Calculated properties

We ran GGA-PBEsol on a Pd<sub>8</sub>Al<sub>2</sub>Sb(1 0 0) slab in C2/m (6.6 Å thick) and found that its WF is 4.62 eV. When RhSeI in P2<sub>1</sub>/m is calculated with rev-vdW-DF2 (remark: without LO-TO splitting), the maximum zone-center phonon frequency (no LO-TO splitting) is 252 1/cm. When proustite (Ag<sub>3</sub>AsS<sub>3</sub>) is calculated with AM05 (remark: doubtful: it includes the strain energy of another functional's geometry), the ΔH<sub>f</sub> is -0.04 eV/atom. In the lab, it shows a formation enthalpy of -0.1648 eV/atom (powder, 298 K, high-temperature reaction calorimetry). When a neutral C interstitial in Ba8IrO2 in P-1 (33-atom cell) is calculated with HISS, the DOS within ~0.4 eV of E<sub>F</sub> is 0.718 states/eV per atom. When substitutional B on the N site (B<sub>N</sub>) in Z-phase NbCrN (site fraction 1/8) is calculated with r2SCAN+SOC, the DOS within ~0.4 eV of E<sub>F</sub> is 0.379 states/eV per atom. We ran PET-MAD-S 1.6 (machine-learned potential) on Nb<sub>3</sub>VMo<sub>2</sub>Si<sub>4</sub> in Amm2 and found that its shear modulus (VRH average) is 99.69 GPa, its VRH-averaged elastic modulus E is 252.2 GPa, its frequency of the highest optical mode at Γ in the computed cell is 444.6 1/cm, its energy of mixing ΔE<sub>mix</sub> (reference states: Nb<sub>2</sub>MoSi<sub>2</sub> and V<sub>2</sub>MoSi<sub>2</sub>, both in space group P4/mbm) is 9.251 meV/atom, its Poisson's ratio (Hill) is 0.265 and its longitudinal sound velocity v<sub>l</sub> (polycrystalline) is 6.646 km/s. When Cs<sub>2</sub>CdGeTe<sub>4</sub> in I-42m is calculated with r²SCAN, the electron effective mass m* is 0.44 m_0. We ran HSE on a Ni<sub>4</sub>Au<sub>2</sub>Sn<sub>7</sub>(1 0 0) slab in C2/m (6.6 Å thick) and found that its DOS within ~0.2 eV of E<sub>F</sub> is 0.507 states/eV per atom. We ran GGA-PBEsol on an InAlSbAs(11-20) slab in P3m1 (13.0 Å thick) and found that its CBM depth below vacuum is 4.14 eV. We ran GGA-PBEsol on the (10-10) surface of ScMnGe in P-62m (11.3 Å film) and found that its magnetization M is 0.78 μB per atom. When Zn<sub>2</sub>GeSi<sub>2</sub>O<sub>8</sub> in C2/m is calculated with DFT-LDA, the calculated widest DOS gap near the Fermi level E<sub>F</sub> is 2.854 eV and the calculated HOMO-LUMO gap is 2.854 eV. When a VCoPtPd(1 0 0) slab in I-4m2 (3.7 Å thick) is calculated with GGA-PBEsol (remark: doubtful), the DOS within ~0.2 eV of E<sub>F</sub> is 1.345 states/eV per atom, the largest on-site spin moment is 1.239 Bohr magnetons and the spin polarisation in the vicinity of the Fermi level is 33.31 %.